formula & symmetry & functional & mean atomic volume [Å³/atom] & experimental value \\
\hline
Hf2ZrN2 & R3m & PET-OMat-S (machine-learned potential) & 14 & - \\
monoclinic PtPd5 & C2/m & MACE-MPA-0 (machine-learned potential) & 15 & - \\
TiRuSi & P-62m & r2SCAN & 14 & TiRuSi (Ima2): volume 14.16 Å³/atom (diffraction) \\
tetragonal Ti3VRu8Ni4 & I4/mmm & r2SCAN & 13 & - \\
tetragonal Y5GaSe4 & I4/m & PET-OMAD-S (machine-learned potential) & 23 & - \\
monoclinic Sn2GeS2Se4 & C2/m & r²SCAN+D3(BJ) & 24 & - \\
rhombohedral VGaO2 & R-3m & PBEsol & 11 & - \\
trigonal Sn2SiGeTe6 & P31m & rev-vdW-DF2 & 31 & - \\